According to BEEF-vdW, with its ensemble's spread, L12 Rh₃Nb has a heat of formation of -0.52 eV/atom.
According to HSEsol, praseodymium aluminate (R3̄c, rhombohedral) (remark: of the electrons alone, at long wavelengths) has a n of 2.04 and a refractive index anisotropy (Δn) of 0.0204.
At the r2SCAN+D4 level, iron chromite (Fd3̄m, cubic) shows a heat of formation of -2.21 eV/atom. In the lab, it shows a formation enthalpy of -1444.7 kJ/mol (chromite, 298 K).
At the LAK level, dolomite calcium magnesium carbonate (R3̄, rhombohedral) shows a K0 of 104 GPa. Experimentally, it has a bulk modulus of 94.8 GPa (trigonal, 298 K, adiabatic, Hill average from measured single-crystal stiffnesses, ultrasonic pulse).
At the OFR2 level, Pd2MnSn (Fm-3m) shows a lattice parameter a of 6.339 Å. In the lab, it shows a = 6.383 Å (diffraction).
At the HLE17 level, orthorhombic lithium thiogallate (geometry optimized with r2SCAN) shows a calculated band gap of 3.71 eV. Experiment gives it an optical gap of 4.02 eV (at 80 K, from a Tauc plot of absorption, on a single crystal).
At the BLYP level, alpha-lanthanum sulfide shows an atomic volume of 26.7 Å³ per atom. In the lab, it shows a volume of 25.78 Å³/atom (diffraction).
At the GGA-PBE level, InSb₂Se₄Br (C2/m, monoclinic) shows a lattice parameter a of 21.594 Å, a cell parameter along the b axis of 4.062 Å, a lattice parameter c of 12.548 Å and a unit-cell angle β of 120.48 degrees. In experiments on it, a = 20.772, b = 4.002, c = 11.939 Å (293 K, X-ray diffraction, on the paper's own axes).
At the BEEF-vdW level, strontianite (SrCO3) (Pnma) shows a K0 of 53 GPa. Experiment gives it a bulk modulus of 64 GPa (Brillouin scattering).
At the LAK level, titanium silicon carbide (P6₃/mmc, hexagonal) shows a shear modulus (isotropic average) of 151 GPa, an isotropic modulus of elasticity E of 360 GPa, a ν_iso of 0.194, an elastic tensor component C11 of 384 GPa, an elastic tensor component C12 of 90.0 GPa and an elastic tensor component C13 of 109 GPa. In the lab, it shows a shear modulus of 144 GPa (polycrystal, 298 K, resonant ultrasound spectroscopy), a Young's modulus of 343 GPa (300 K, resonant ultrasound spectroscopy) and a Poisson's ratio of 0.2 (298 K).
According to OFR2, orthorhombic dicalcium germanide has a lattice parameter a of 7.598 Å, a cell parameter along the b axis of 4.790 Å and a lattice parameter c of 8.952 Å. Experiment gives it a = 7.734, b = 4.834, c = 9.069 Å (diffraction, on the paper's own axes).
At the r2SCANh level, vulcanite CuTe (Pmmn) shows an atomic volume of 23.7 Å³ per atom. Measurements on CuTe (Pmmn) find a volume of 21.37 Å³/atom (diffraction).
According to HSEsol, perovskite potassium nickel trifluoride (Pm3̄m, cubic) has a calculated smallest direct band-gap energy Eg,dir of 5.99 eV. In experiments on it, the band gap is 6.2 eV (cubic perovskite, approximate value).
At the r2SCAN0 level, SmScO3 (Pnma) shows a lattice parameter a of 5.749 Å, a cell parameter along the b axis of 7.935 Å and a lattice parameter c of 5.495 Å. As measured, SmScO3 (Pnma) has a = 5.762, b = 7.967, c = 5.534 Å (diffraction, on the paper's own axes).
At the r2SCAN+D4 level, monoclinic gallium(III) selenide shows a lattice parameter a of 6.682 Å, a cell parameter along the b axis of 11.720 Å, a lattice parameter c of 6.661 Å and a unit-cell angle β of 108.72 degrees. In experiments on it, a = 6.66 Å (diffraction structure determination, on the paper's own axes).
At the optB86b-vdW level, calciotantite (Ta₄CaO₁₁) shows an atomic volume of 13.0 Å³ per atom. In the lab, it shows a volume of 12.84 Å³/atom (diffraction).
According to PBEsol+U, CdCl2-type nickel chloride (remark: on the crystal relaxed again in that, with a U of 6.2 eV on Ni; relaxed again to a c axis 9% longer than its ground state's) has an optical dielectric constant of 3.55.
At the B3LYP level, honeycomb sodium iridate shows a calculated band gap of 1.33 eV. In experiments on it, the band gap is 0.34 eV (monoclinic layered honeycomb, single crystal, 130 K, angle-integrated photoemission with in-situ potassium deposition).
At the LAK level, CoP2 (P21/c) shows a heat of formation of -0.28 eV/atom.
According to r2SCANh, kagome-staircase nickel orthovanadate has a heat of formation of -2.12 eV/atom.
At the SCAN level, cuprous chromite (R3̄m, rhombohedral) shows a K0 of 178 GPa. Measurements on CuCrO2 (R-3m) find a bulk modulus of 156 GPa (3-layer polytype, powder, synchrotron XRD in diamond anvil cell).
According to BEEF-vdW, dicalcium cuprate (Immm, orthorhombic) has a lattice parameter a of 3.303 Å, a cell parameter along the b axis of 3.848 Å and a lattice parameter c of 12.281 Å. In experiments on Ca2CuO3 (Immm), a = 3.259, b = 3.779, c = 12.239 Å (diffraction, on the paper's own axes).
At the HSE06+D3 level, CrB-type scandium monosilicide shows a lattice parameter a of 3.917 Å, a cell parameter along the b axis of 9.730 Å and a lattice parameter c of 3.596 Å. When it is measured, a = 3.988, b = 9.882, c = 3.659 Å (powder, experimental cell quoted from ICSD 42946, on the paper's own axes).
At the PBE+D3 level, rutile manganese(II) fluoride (P4₂/mnm, tetragonal) (remark: D3 may have made this false) shows a site-resolved spin magnetic moment of Mn of 4.14 μB. As measured, it has an ordered moment of 5 μB (rutile, for Mn).
According to HSE06, perovskite praseodymium scandate (remark: 4f levels left out) has a calculated smallest direct band-gap energy Eg,dir of 6.11 eV. As measured, PrScO3 (Pnma) has a band gap of 4.74 eV.
At the LAK level, InTlP₂Se₆ (P1̄, triclinic) shows a heat of formation of -0.39 eV/atom.
At the HSE06+D3 level, rhombohedral antimony shows a shear modulus (isotropic average) of 39.2 GPa, an isotropic modulus of elasticity E of 93.5 GPa, a ν_iso of 0.192, an elastic tensor component C11 of 121 GPa, an elastic tensor component C12 of 25.7 GPa and an elastic tensor component C13 of 29.9 GPa. As measured, Sb (R-3m) has a shear modulus of 20.7 GPa (A7), a Young's modulus of 79 GPa, a Poisson's ratio of 0.33 (rhombohedral, polycrystal, derived from measured elastic moduli), a C11 of 99.4 GPa (295 K, quoted from Pace et al.), a C12 of 34.5 GPa (single crystal, 295 K) and a C13 of 26.15 GPa (trigonal, single crystal).
According to r2SCANh, Heusler InHfPd₂ has a heat of formation of -0.80 eV/atom.
At the r2SCAN+rVV10 level, hcp terbium shows a K0 of 41 GPa. Experiment gives it a bulk modulus of 39.9 GPa (298 K, isothermal).
According to HSE06, K2AgIn3Se6 (C2/c) has a heat of formation of -0.89 eV/atom.
At the r2SCAN+D3 level, titanium(III) oxychloride (Pmmn, orthorhombic) shows a lattice parameter a of 3.356 Å, a cell parameter along the b axis of 3.761 Å and a lattice parameter c of 8.000 Å. As measured, it has a = 3.365 Å (short in-plane axis, on the paper's own axes).
At the G0W0@HSE06 level, Hg₃Bi₂S₂Cl₈ (C2/m, monoclinic) (using the r2SCAN-rVV10 relaxed structure) shows a calculated smallest direct band-gap energy Eg,dir of 5.01 eV. Measurements on Hg3Bi2S2Cl8 (C2/m) find a band gap of 3.26 eV (optical measurement).